Calculated properties

r²SCAN-L run on Zr₂MnRh [Immm, orthorhombic] finished: computed VBM–CBM gap = 0.00 eV
DFT-HSE06 run on Ta₂VO₆ [P4₂/mnm, tetragonal], (001) in-plane biaxial strain of +3% (remark: not the ground state) finished: computed VBM–CBM gap = 1.23 eV
DFT-r2SCAN run on Cs2Na3Br5 [C2/m] finished: ⟨dNN⟩ (Cs site, 7-fold coordination) = 3.639 Å
M06-SX run on CrAsSe [Pca2₁, orthorhombic], up-up-down-down magnetic structure finished: largest atomic spin magnetic moment = 3.329 μ_B
SevenNet-l3i5 (machine-learned potential) run on Mn₃Co₄Ge [P4/mmm, tetragonal] (remark: doubtful: it relaxed to a cell whose proportions differ from the given one's by over 8%) finished: stiffness matrix element C44 = 145.9 GPa, polycrystalline Poisson's ratio ν (Hill average) = 0.313, isotropic aggregate VP = 5.183 km s⁻¹, S-wave velocity of the polycrystalline material = 2.703 km s⁻¹, Debye temperature from elastic constants = 397.4 K
DFT-PBEsol run on A15 V₃Sn [Pm3̄n, cubic], uniaxially strained by -2.4% along [111] finished: atomic volume = 14.7 Å^3/atom; vs measured: unstrained V3Sn (Pm-3n): volume 15.44 Å³/atom (diffraction)
DFT-HSE06 run on Hf₂FePtSb₂ [I4̄2d, tetragonal], (001) in-plane biaxial strain of +2.4% finished: computed smallest direct gap = 1.507 eV, mh* (harmonic average over directions) = 0.340 m_e, strain energy = 20.17 meV per atom, mean in-plane stress (negative in compression) = 6.620 GPa
PET-OMat-S (machine-learned potential) run on NiSeTe [P2₁3, cubic] (remark: without LO-TO splitting) finished: highest phonon wavenumber at q = 0 (without LO–TO splitting) = 184 cm⁻¹
optB88-vdW run on La₂GeBr₂ [R3̄m, rhombohedral] (remark: doubtful: the gap is so narrow that the bands may be inverted) finished: mh* (harmonic average over directions) = 0.679 m_e
HSE06+D3 run on COTe [R3m, rhombohedral], at a pressure of 0.5 GPa finished: unit-cell parameter a = 6.760 Å, c-axis length = 6.224 Å, D_calc = 3.147 g cm⁻³, avg. NN distance rNN = 1.413 Å, shortest O nearest-neighbour distance = 1.157 Å, first-shell O bond distance (max.) = 1.157 Å
DFT-r2SCAN run on K₃NaNb₄O₁₂ [Im3̄m, cubic], (111) in-plane biaxial strain of -3.6% finished: atomic volume = 12.1 Å^3/atom
SevenNet-0 (machine-learned potential) run on MoPt₃ [Pm3̄m, cubic], (001) in-plane biaxial strain of +0.75% finished: strain energy = 0.811 meV per atom, mean in-plane stress (negative in compression) = 1.081 GPa